{"formula": "orthorhombic ordered TiGa0.5Al0.5(110)", "sg": "Pmmm", "case": "4.6 Å film", "xc": "RPBE", "electron work function [eV]": 4.2}
{"formula": "AlCu2InO4", "sg": "P-3m1", "case": "neutral Cu vacancy, 32-atom cell", "xc": "r²SCAN", "calculated largest Eg near the Fermi energy [eV]": 1.054, "calculated HOMO-LUMO gap [eV]": 0.000}
{"formula": "L10 PtFe", "sg": "P4/mmm", "case": "(110) surface, 7.6 Å film", "xc": "PBEsol", "net spin moment [μB per atom]": 1.7}
{"formula": "alpha-Si3N4", "sg": "P31c", "case": "gallium-for-silicon substitution (Ga_Si) (site 2 of 2), 1 in 12", "expt.": "undoped Si3N4 (P31c): optical gap 5.6 eV (powder, diffuse reflectance edge)", "xc": "PBEsol", "calculated largest Eg near the Fermi energy [eV]": 4.412, "calculated HOMO-LUMO gap [eV]": 0.000}
{"formula": "monoclinic Cr2TiS4(001)", "sg": "C2/m", "case": "15.8 Å film", "xc": "PBEsol", "surface formation energy [J/m2]": 0.4}
{"formula": "orthorhombic CsNC(010)", "sg": "Amm2", "case": "8.6 Å film", "xc": "LDA", "calculated direct gap Eg,dir [eV]": 4.724}
{"formula": "Zn3SSeTe", "sg": "P3m1", "case": "neutral Zn-on-Te antisite, 24-atom cell, from the pure elements", "xc": "r²SCAN+D3(BJ)", "remark": "doubtful: it includes the strain energy of another functional's geometry", "energy of formation [eV]": 3.5}
{"formula": "cubic ZnS2(001)", "sg": "Pa-3", "case": "9.0 Å film", "xc": "PBE", "ionization potential [eV]": 5.2}